AuCuGaAl (F-43m)
functional: SCAN
volume per atom: 14.6 Å^3/atom

trimanganese silicide (Mn3Si) (Pm-3n, No. 223), under 4 GPa pressure
functional: DFT-HSE06
calculated electronic band gap: 0.00 eV
experiment: Mn3Si (Fm-3m) at ambient pressure: band gap = 0 eV (a metal, no gap)

InGaMgS4 (R3m)
functional: SevenNet-l3i5 (machine-learned potential)
G_VRH: 17.07 GPa
Young's modulus E in the Hill approximation: 47.10 GPa
C11: 85.39 GPa
C12: 56.90 GPa
C13: 51.59 GPa
C33: 97.15 GPa

BaLa2CuS5 (barium lanthanum copper sulfide) (I4/mcm, No. 140)
functional: DFT-HSE06
calculated electronic band gap: 0.00 eV

SnGe11 (tin germanide) (C222, No. 21), -0.5% isotropic strain within the (010) plane
functional: rVV10
D(E) averaged from about 0.4 eV below to about 0.4 eV above EF: 0.052 states/eV per atom

Ni-Co-Sn compound Ni2CoSn (F-43m, No. 216)
functional: DFT-r2SCAN
remark: doubtful
E_form: 0.02 eV atom⁻¹

InGaSSe (P6_3mc, No. 186)
functional: MACE-MPA-0+D3(BJ) (machine-learned potential)
E_form: -0.56 eV atom⁻¹

TiMoCo6 (P-6m2)
functional: DFT-r2SCAN
theoretical density: 9.265 g cm⁻³
⟨dNN⟩: 2.442 Å
cell length a: 5.038 Å
unit-cell edge length c: 4.055 Å
average distance from the Ti site to its 12 nearest neighbors: 2.528 Å